Relaxed structures from a DFT study of Cd on Ti's site in SrTiO3 (Pm-3m)

They can include metastable forms and reference structures, such as a clean host or a free molecule. Learned potentials proposed many of the starting structures, and made any amorphous part.

A periodic cell (1 Cd, 36 O, 12 Sr and 11 Ti atoms, charge -1, net moment 1 μB), relaxed in DD-RSH-CAM with forces of up to 0.12 eV/Å left:
60
Lattice="3.9067 7.8133 3.9067 3.9067 3.9067 -7.8133 -3.9067 7.8133 -3.9067" pbc="T T T"
O -0.008 9.818 -9.792
Cd 1.957 13.722 -9.76
Sr 3.832 7.81 -7.871
Sr 0.009 7.794 -7.8
O 1.954 9.89 -7.833
Sr 0.01 11.688 -7.846
O 1.895 13.385 -7.629
O 2.023 7.809 -6.017
O 2.05 15.601 -5.988
O 3.732 5.72 -5.903
Ti 1.944 5.85 -5.9
O 0.022 9.686 -5.909
Ti 1.969 9.77 -5.877
O 3.902 9.912 -5.942
Ti 1.963 13.646 -5.864
O 3.921 13.553 -5.894
O -0.022 5.978 -5.835
Ti -1.941 9.767 -5.828
O -2.016 7.843 -5.692
O 5.762 15.57 -5.731
O 1.871 11.678 -5.629
O 5.793 8.086 -5.296
O -1.935 10.118 -4.077
O 5.876 9.878 -3.966
O 1.928 5.997 -3.914
Sr -3.881 7.811 -3.908
Sr 0.037 7.796 -3.948
O 2.008 9.575 -3.93
Sr 0.063 11.725 -3.928
Sr 3.892 11.716 -3.932
O 5.804 13.53 -3.938
O 2.005 13.812 -3.874
O 1.958 17.424 -3.949
Sr 3.844 7.772 -3.84
O 2.061 3.922 -2.237
O -1.81 7.637 -2.207
O 2.129 11.724 -2.12
O 0.001 2.032 -1.963
O 0.012 5.68 -1.956
Ti 1.952 5.798 -2.003
Ti -1.944 5.865 -1.99
O 3.957 9.607 -1.979
Ti 1.969 9.738 -1.961
O 0.025 13.622 -2.03
Ti 1.969 13.641 -1.967
O 3.884 5.934 -1.874
Ti 5.857 9.723 -1.875
O 0.189 9.941 -1.948
O 5.721 11.659 -1.908
O 1.869 7.777 -1.815
O 1.927 5.598 0.001
Sr -0.031 7.821 -0.045
Sr 3.94 7.804 -0.008
O 2.026 9.88 -0.004
Sr 0.046 11.714 0.017
Sr 3.907 11.704 -0.031
O 1.928 13.443 -0.026
Ti 1.953 5.937 1.84
O 2.061 7.808 1.803
Ti 1.956 9.79 1.932

A periodic cell (1 Cd, 36 O, 12 Sr and 11 Ti atoms, net moment 2 μB), relaxed in DD-RSH-CAM with forces of up to 0.20 eV/Å left:
60
Lattice="3.9067 7.8133 3.9067 3.9067 3.9067 -7.8133 -3.9067 7.8133 -3.9067" pbc="T T T"
Ti 1.862 9.689 -9.747
O 0.014 10.004 -9.749
O 1.929 5.921 -7.815
Sr 0.01 7.794 -7.782
Sr 3.879 7.803 -7.772
O 1.926 9.668 -7.814
Sr 3.879 15.666 -7.781
Sr -0.023 11.723 -7.747
Sr 3.952 11.694 -7.705
O 1.945 13.682 -7.642
Ti 1.971 5.831 -5.871
O 5.613 7.979 -5.937
O -0.01 9.689 -5.922
Ti -1.948 9.795 -5.854
O 3.864 9.951 -5.87
O 1.806 11.706 -5.853
O 5.736 15.624 -5.931
O 3.744 5.571 -5.842
O 2.03 7.784 -5.822
Ti 1.956 9.788 -5.842
O 3.912 13.558 -5.821
Ti 2.022 13.708 -5.842
O 2.109 15.645 -5.762
O -1.928 9.628 -4.076
Sr 0.031 7.769 -4.006
Sr 3.947 7.803 -3.97
O 1.923 2.046 -3.943
Sr 0.006 3.908 -3.905
O 1.903 5.821 -3.881
O 1.979 9.728 -3.925
O 5.881 9.734 -3.896
Sr 3.906 11.732 -3.939
Sr 7.765 11.728 -3.944
Sr 0.03 11.761 -3.933
O 1.918 13.596 -3.878
O 1.838 15.616 -2.081
O -0.014 2.075 -1.957
O -0.055 5.732 -1.961
Ti 2.037 5.882 -1.951
O 1.737 7.817 -2.016
O 3.918 9.587 -1.981
Cd -1.877 9.723 -1.954
Ti 2.022 9.652 -1.958
O 5.611 11.691 -2.009
O -0.028 13.571 -1.986
Ti 1.919 13.768 -1.955
O 1.994 3.954 -1.904
O 3.861 6.009 -1.929
O -1.351 7.547 -1.92
Ti 5.836 9.805 -1.94
O 0.286 10.314 -1.94
O 2.085 11.671 -1.924
O 3.815 13.719 -1.932
O 1.925 5.985 -0.022
Sr 3.934 7.815 0.016
O 2.008 9.658 0.008
O 1.852 13.696 -0.026
Ti 1.952 5.84 1.945
Ti 1.981 9.731 1.944
O 2.05 7.856 2.03

A periodic cell (36 O, 12 Sr and 12 Ti atoms), relaxed in DD-RSH-CAM with forces of up to 0.13 eV/Å left:
60
Lattice="3.9067 7.8133 3.9067 3.9067 3.9067 -7.8133 -3.9067 7.8133 -3.9067" pbc="T T T"
O 0.034 9.837 -9.761
Ti 1.928 13.659 -9.774
O 1.929 7.839 -9.734
O 1.975 5.861 -7.804
O -1.931 9.767 -7.806
O 1.977 9.808 -7.801
Sr -0.003 11.713 -7.828
O 1.97 13.671 -7.807
Sr 3.901 15.625 -7.815
O 3.941 5.835 -5.857
O 0.033 5.929 -5.856
Ti 1.925 5.86 -5.881
O 2.027 7.836 -5.874
O 0.026 9.737 -5.852
Ti -1.953 9.751 -5.865
Ti 1.945 9.761 -5.876
O 3.934 9.832 -5.85
O 3.918 13.645 -5.855
Ti 1.971 13.665 -5.87
O 2.019 15.651 -5.878
O 1.936 3.936 -5.829
O -1.975 7.842 -5.833
O 5.84 7.842 -5.829
O 1.926 11.742 -5.831
O -1.925 5.863 -3.901
O 1.976 5.903 -3.895
Sr -0.007 7.807 -3.911
Sr 3.905 7.811 -3.914
O -1.93 9.812 -3.903
O 1.975 9.764 -3.896
O 5.887 9.816 -3.899
Sr 0 11.715 -3.917
Sr 3.904 11.71 -3.913
Sr 7.805 11.71 -3.908
O 1.974 13.719 -3.902
Sr 3.904 15.63 -3.923
O 2.026 3.931 -1.965
Ti -1.95 5.847 -1.968
Ti 1.967 5.845 -1.978
O -1.882 7.842 -1.971
Ti 1.93 9.756 -1.968
Ti 5.848 9.763 -1.962
O 2.033 11.754 -1.968
Ti 1.93 13.659 -1.964
O 0.018 2.022 -1.948
O 0.023 5.835 -1.947
O 3.92 5.927 -1.945
O 1.928 7.844 -1.922
O 3.939 9.743 -1.946
O 0.034 9.842 -1.947
O 0.033 13.654 -1.949
Sr 0.002 3.908 -0.017
O 1.973 5.858 0.017
Sr 0.003 7.801 -0.02
Sr 3.908 7.805 -0.016
O 1.973 9.815 0.011
Sr 3.911 11.716 -0.007
Ti 1.937 5.845 1.937
O 2.022 7.845 1.938
Ti 1.965 9.752 1.935

A periodic cell (1 Cd, 36 O, 12 Sr and 11 Ti atoms, charge +1, net moment 1 μB), relaxed in HSE06 with forces of up to 0.17 eV/Å left:
60
Lattice="3.9067 7.8133 3.9067 3.9067 3.9067 -7.8133 -3.9067 7.8133 -3.9067" pbc="T T T"
Ti 1.867 9.672 -9.808
O 0.039 9.848 -9.782
Cd 1.88 13.597 -9.761
O 1.946 5.921 -7.806
O 1.91 9.729 -7.772
O -1.871 9.772 -7.846
O 1.765 13.588 -7.668
Sr 0.001 11.592 -7.621
O 3.393 4.803 -5.86
Ti 1.831 6.046 -5.891
O 2.289 7.806 -5.871
Ti -1.988 9.707 -5.868
Ti 5.783 9.733 -5.901
Ti 1.984 9.8 -5.867
O 3.895 10.026 -5.87
Ti 1.983 13.612 -5.855
O 3.892 13.611 -5.9
O 2.029 15.649 -5.889
O 5.835 15.619 -5.857
O 2.147 4.037 -5.808
O 0.034 6.008 -5.824
O 5.568 7.949 -5.819
O 0.022 9.661 -5.786
O 1.834 11.709 -5.748
O -2.142 9.76 -4.042
O 2.01 5.995 -3.9
Sr 0.012 7.852 -3.904
O 2.057 9.698 -3.913
O 5.894 9.849 -3.9
Sr -0.047 11.706 -3.905
Sr 3.911 11.722 -3.942
O 2.009 13.721 -3.897
Sr 3.859 15.63 -3.93
Sr 3.922 7.887 -3.825
O 1.975 3.965 -2.002
O -0.015 5.822 -1.988
Ti 2.054 5.895 -1.987
Ti 5.884 9.662 -1.968
Ti 1.944 9.794 -1.981
O 0.167 9.992 -2.003
O 2.135 11.773 -2.022
O -0.003 13.563 -2.013
Ti 1.89 13.622 -1.991
O 1.868 15.625 -1.999
O -1.442 7.568 -1.949
O 1.965 7.864 -1.894
O 4.039 9.883 -1.933
O 3.889 5.931 -1.828
Sr -0.015 15.518 -0.214
Sr 0.014 3.965 -0.112
Sr -0.019 11.681 -0.062
O 1.896 5.884 0
Sr 0.077 7.815 -0.003
Sr 3.893 7.811 -0.005
O 1.957 9.843 -0.01
Sr 3.901 11.705 -0.003
O 1.899 13.616 -0.036
O 3.898 9.834 1.836
O 2.054 7.874 1.926
Ti 1.977 9.744 1.911

A periodic cell (1 Cd, 36 O, 12 Sr and 11 Ti atoms, charge -1, net moment 1 μB), relaxed in HSE06 with forces of up to 0.17 eV/Å left:
60
Lattice="3.9067 7.8133 3.9067 3.9067 3.9067 -7.8133 -3.9067 7.8133 -3.9067" pbc="T T T"
O 0.001 9.911 -9.773
Sr 0.024 7.807 -7.831
Sr 3.897 7.793 -7.795
O 1.98 9.821 -7.825
Sr 0.05 11.702 -7.819
Sr 3.932 15.675 -7.774
Sr 3.906 11.684 -7.75
O 1.981 13.468 -7.642
O 2.056 7.771 -5.975
Ti 1.965 5.848 -5.874
O 0.014 9.597 -5.947
Ti -1.939 9.805 -5.884
O 3.871 9.979 -5.873
Ti 1.97 13.7 -5.855
O 2.107 15.607 -5.95
O 3.744 5.593 -5.834
Ti 1.946 9.782 -5.843
Ti 5.844 9.766 -5.849
O 3.904 13.512 -5.797
O 5.69 15.566 -5.794
O 5.592 7.992 -5.749
O 1.767 11.676 -5.708
O -1.908 9.92 -4.096
Sr 0.026 7.786 -4.008
Sr -0.019 11.801 -3.956
O 1.941 17.45 -3.955
O 1.875 5.985 -3.904
Sr 3.915 7.774 -3.927
O 1.989 9.57 -3.934
O 5.86 9.9 -3.893
Sr 3.919 11.728 -3.923
O 5.858 13.557 -3.91
O 1.899 13.744 -3.877
O 2.149 3.921 -2.141
O -1.627 7.622 -2.107
O 2.076 11.659 -2.068
O 0.011 2.091 -1.984
Ti -1.894 5.845 -1.956
Ti 1.94 5.824 -1.98
Ti 2.034 9.646 -1.961
O 3.903 9.553 -1.974
Cd -1.882 9.762 -1.962
O 0.259 10.344 -1.986
Ti 1.927 13.736 -1.957
O 3.831 13.715 -1.981
O 0.016 5.541 -1.946
O 3.858 6.052 -1.949
O 1.643 7.822 -1.886
Ti 5.897 9.795 -1.95
O -0.015 13.553 -1.947
O 1.821 15.605 -1.871
O 5.637 11.671 -1.846
O 1.937 5.8 -0.029
Sr 3.914 7.803 0.022
O 1.979 9.787 -0.005
Sr 3.892 11.7 -0.001
O 1.943 13.508 -0.025
O 2.091 7.84 1.876
Ti 1.96 9.755 1.943
Sr 3.898 7.82 3.898

A periodic cell (1 Cd, 36 O, 12 Sr and 11 Ti atoms, charge +1, net moment 1 μB), relaxed in DD-RSH-CAM with forces of up to 0.15 eV/Å left:
60
Lattice="3.9067 7.8133 3.9067 3.9067 3.9067 -7.8133 -3.9067 7.8133 -3.9067" pbc="T T T"
Ti 1.857 9.676 -9.802
O 0.031 9.837 -9.776
Cd 1.904 13.596 -9.76
O 1.942 5.932 -7.801
O 1.912 9.723 -7.772
O -1.878 9.778 -7.849
O 1.794 13.597 -7.658
Sr -0.007 11.591 -7.625
O 3.383 4.817 -5.856
Ti 1.824 6.046 -5.892
O 2.269 7.807 -5.866
Ti -2.003 9.711 -5.865
Ti 5.782 9.74 -5.905
Ti 1.978 9.801 -5.863
O 3.898 10.017 -5.876
Ti 1.981 13.614 -5.856
O 3.901 13.618 -5.888
O 2.02 15.647 -5.88
O 5.852 15.62 -5.862
O 2.149 4.046 -5.809
O 0.031 6.009 -5.825
O 5.58 7.957 -5.828
O 0.028 9.669 -5.801
O 1.843 11.709 -5.762
O -2.119 9.758 -4.05
O 2.001 5.998 -3.891
Sr 0.001 7.86 -3.911
O 2.06 9.705 -3.915
O 5.894 9.84 -3.896
Sr -0.042 11.701 -3.912
Sr 3.899 11.716 -3.95
O 2.005 13.708 -3.895
Sr 3.848 15.633 -3.928
Sr 3.922 7.894 -3.844
O 1.962 3.977 -2
O -0.018 5.819 -1.985
Ti 2.079 5.899 -1.991
Ti 5.885 9.655 -1.968
Ti 1.953 9.793 -1.978
O 0.181 9.977 -2.006
O 2.131 11.769 -2.018
O -0.002 13.565 -2.013
Ti 1.888 13.626 -1.987
O 1.865 15.626 -2.003
O -1.447 7.539 -1.948
O 1.976 7.86 -1.904
O 4.041 9.877 -1.937
O 3.9 5.927 -1.837
Sr -0.024 15.516 -0.207
Sr 0.013 3.963 -0.104
Sr -0.009 11.679 -0.06
O 1.902 5.893 -0.002
Sr 0.076 7.817 0.005
Sr 3.883 7.812 0.006
O 1.964 9.834 -0.01
Sr 3.887 11.691 -0.004
O 1.89 13.617 -0.039
O 3.901 9.83 1.846
O 2.054 7.879 1.938
Ti 1.964 9.753 1.913

A periodic cell (1 Cd, 36 O, 12 Sr and 11 Ti atoms, charge -1, net moment 1 μB), relaxed in DD-RSH-CAM with forces of up to 0.25 eV/Å left:
60
Lattice="3.9067 7.8133 3.9067 3.9067 3.9067 -7.8133 -3.9067 7.8133 -3.9067" pbc="T T T"
O 0.008 9.874 -9.769
Cd 1.878 13.678 -9.756
O 1.968 9.82 -7.787
Sr 0.022 11.649 -7.765
O 1.913 13.53 -7.616
Ti 1.884 5.993 -5.853
O 2.235 7.818 -5.923
O 0.047 9.596 -5.864
Ti -1.965 9.741 -5.863
Ti 5.805 9.786 -5.858
O 3.892 10.066 -5.871
O 2.076 15.642 -5.934
O 1.817 3.965 -5.753
O 3.616 5.297 -5.827
O 0 6.061 -5.84
Ti 1.968 9.811 -5.836
O 3.899 13.547 -5.83
Ti 1.941 13.637 -5.834
Ti 5.859 13.688 -5.848
O 5.735 15.603 -5.793
O 5.559 8.011 -5.719
O 1.774 11.709 -5.682
O -1.974 9.956 -4.082
O 1.907 6.056 -3.877
Sr -0.018 7.855 -3.882
O 2.037 9.652 -3.912
O 5.875 9.919 -3.881
Sr -0.046 11.736 -3.9
Sr 3.912 11.736 -3.914
O 5.822 13.667 -3.905
O 1.967 13.785 -3.857
Sr 3.901 15.638 -3.924
O 2.009 17.514 -3.937
Sr 3.882 7.84 -3.814
O 2.123 3.951 -2.102
O -1.707 7.631 -2.057
O 0.003 2.1 -2.011
Ti 1.965 5.85 -1.973
Ti -1.941 5.862 -1.963
O 0.173 10.008 -1.98
O 2.163 11.764 -2.046
Ti 1.925 13.647 -1.955
O 0.032 5.662 -1.932
O 3.892 6.011 -1.873
O 3.991 9.732 -1.932
Ti 5.888 9.679 -1.949
Ti 1.947 9.781 -1.94
O 0.002 13.548 -1.948
O 1.811 15.643 -1.877
O 1.867 7.853 -1.849
Sr 0.011 3.945 -0.062
O 1.933 5.818 0.011
Sr 0.012 7.832 -0.02
Sr 3.88 7.816 0.019
O 1.957 9.87 0.005
Sr 0.018 11.713 -0.001
Sr 3.882 11.709 0.034
O 1.953 13.547 -0.013
Sr -0.017 15.582 -0.032
O 2.113 7.874 1.902
